RbScO<sub>2</sub> [P6<sub>3</sub>/mmc], external pressure of 4.5 GPa by BEEF-vdW => calculated lowest direct band-gap energy E<sub>dir</sub> 4.025 eV
Sc<sub>2</sub>O<sub>2</sub>S [P-3m1], +3% equibiaxial strain in (0001), other strain components zero by HSE06 hybrid DFT => calculated lowest direct band-gap energy E<sub>dir</sub> 3.846 eV
InAl<sub>2</sub>N<sub>3</sub> [P-3m1], external pressure of 1.5 GPa by ωB97X => calculated lowest direct band-gap energy E<sub>dir</sub> 9.177 eV
K<sub>2</sub>InI<sub>5</sub> [C2] by r2SCAN meta-GGA => calculated lowest direct band-gap energy E<sub>dir</sub> 2.389 eV
MoO<sub>3</sub> [P6<sub>3</sub>] by r2SCAN meta-GGA => calculated lowest direct band-gap energy E<sub>dir</sub> 2.951 eV; vs observed: MoO3 (orthorhombic alpha-MoO3, Pnma): smallest direct gap = 3.2 eV (nanostructure, diffuse reflectance spectroscopy)
Ca<sub>4</sub>H<sub>6</sub>BrCl [C2/m], biaxial ε<sub>∥</sub> = +0.75%, (010) plane by HSE06 hybrid DFT => calculated lowest direct band-gap energy E<sub>dir</sub> 2.794 eV
TiClI<sub>3</sub> [P6<sub>3</sub>mc], external pressure of 1.5 GPa by TASK => calculated lowest direct band-gap energy E<sub>dir</sub> 2.241 eV
Pb<sub>2</sub>AlNbO<sub>6</sub> [Fm-3m] by HSE06 hybrid DFT => calculated lowest direct band-gap energy E<sub>dir</sub> 3.760 eV
HfSe<sub>3</sub> [P2<sub>1</sub>/m], +2.25% shear deformation between [100] and [010] by optB88-vdW (remark: doubtful: the gap is so narrow that the bands may be crossed or inverted) => calculated lowest direct band-gap energy E<sub>dir</sub> 0.539 eV
Ga<sub>3</sub>Al<sub>3</sub>Sb<sub>4</sub>As<sub>2</sub> [P3m1] by HSE12 => calculated lowest direct band-gap energy E<sub>dir</sub> 1.178 eV
RbCsTl<sub>2</sub>BrCl<sub>3</sub> [Pm] by DFT (PBEsol) => calculated lowest direct band-gap energy E<sub>dir</sub> 3.215 eV
Cl<sub>3</sub>F [Cmc2<sub>1</sub>], external pressure of 4 GPa by HSE06+D3 => calculated lowest direct band-gap energy E<sub>dir</sub> 4.334 eV
Cs<sub>3</sub>Cl<sub>2</sub>Br [P-3m1] by HSE06 hybrid DFT => calculated lowest direct band-gap energy E<sub>dir</sub> 5.671 eV
Ga4Se3S [P63mc], -1.2% biaxial strain in the (0001) plane by rVV10 => calculated lowest direct band-gap energy E<sub>dir</sub> 0.749 eV
pyrite-type ZnO<sub>2</sub>, biaxial ε<sub>∥</sub> = +1%, (110) plane by DD-r2SCANH => calculated lowest direct band-gap energy E<sub>dir</sub> 5.818 eV
CdPbSSe [P-6m2] by HISS+SOC => calculated lowest direct band-gap energy E<sub>dir</sub> 1.110 eV
Cd<sub>2</sub>Mg<sub>2</sub>S<sub>3</sub>Se [Pmm2], external pressure of 2 GPa by optPBE-vdW => calculated lowest direct band-gap energy E<sub>dir</sub> 1.800 eV
SnO [Pmn2<sub>1</sub>], +2% equibiaxial strain in (001), other strain components zero by DD-r2SCANH => calculated lowest direct band-gap energy E<sub>dir</sub> 3.546 eV; vs observed: unstrained SnO (P4/nmm): smallest direct gap = 2.27 eV
RbKAlF<sub>5</sub> [Pmmm], +1.5% shear deformation between [010] and [100] by AM05 => calculated lowest direct band-gap energy E<sub>dir</sub> 6.653 eV
SrZrO<sub>3</sub> [Pnma], +4.5% shear deformation between [010] and [100] by r2SCAN meta-GGA => calculated lowest direct band-gap energy E<sub>dir</sub> 4.206 eV
GeH2 [P43212] by HISS => calculated lowest direct band-gap energy E<sub>dir</sub> 2.330 eV
MgAg<sub>2</sub>SiS<sub>4</sub> [P-42m] by DFT-LDA => calculated lowest direct band-gap energy E<sub>dir</sub> 1.482 eV
Li<sub>2</sub>MgSnSe<sub>2</sub>Te<sub>2</sub> [C2] by r2SCAN+rVV10 => calculated lowest direct band-gap energy E<sub>dir</sub> 1.664 eV
Cs<sub>2</sub>TlGaCl<sub>6</sub> [Fm-3m] by GW (G₀W₀@r2SCAN) => calculated lowest direct band-gap energy E<sub>dir</sub> 5.423 eV